Calculated properties

Within PBE+U, CdNiCr2O6 (space group P1) is found to have a largest spin moment on one atom of 2.280 μB. Within PBE+U, Cd2Fe2Ta2O9 (space group P-3c1) is found to have a largest spin moment on one atom of 3.760 μB. tetragonal perovskite PbVO$_{3}$ (under biaxial strain of +1.6% in the (110) plane, other dimensions fixed) was studied in DFT (r2SCAN), where its largest spin moment on one atom equals 1.015 μB, its energy relative to the unstrained cell equals 3.202 meV/atom and its mean in-plane stress, positive in tension equals 2.710 GPa. Within rev-vdW-DF2, CuMnSb (space group I-4m2) (+2% biaxial strain in the (100) plane) is found to have a largest spin moment on one atom of 3.907 μB. Experimentally, unstrained CuMnSb (cubic half-Heusler, F-43m) has an ordered moment of 3.9 μB (for Mn). Within DFT (PBE), CePtSn (space group Pnma) is found to have a largest spin moment on one atom of 0.330 μB, a density of states within about 0.4 eV of the Fermi level of 1.816 states/eV per atom and a spin polarisation near the Fermi level of 42.23 %. In experiments on CePtSn (Pnma), the ordered moment is 0.84 μB (single crystal, for Ce, 2 K, neutron diffraction). SrMo$_{2}$Cr$_{2}$O$_{9}$ (space group I4/mmm, tetragonal) was studied in PBE+U, where its largest spin moment on one atom equals 3.410 μB. Within DFT (r2SCAN), barium manganite (space group P6$_{3}$mc, hexagonal) (FM ordering) is found to have a largest spin moment on one atom of 2.780 μB. In experiments on BaMnO3 (P63/mmc), the ordered moment is 1.31 μB (for Mn, 1.7 K, neutron powder diffraction). Within PBE+U, Li$_{2}$MnF$_{4}$ (space group Cmmm, orthorhombic) ((001) plane strained biaxially by -1%) is found to have a largest spin moment on one atom of 4.688 μB.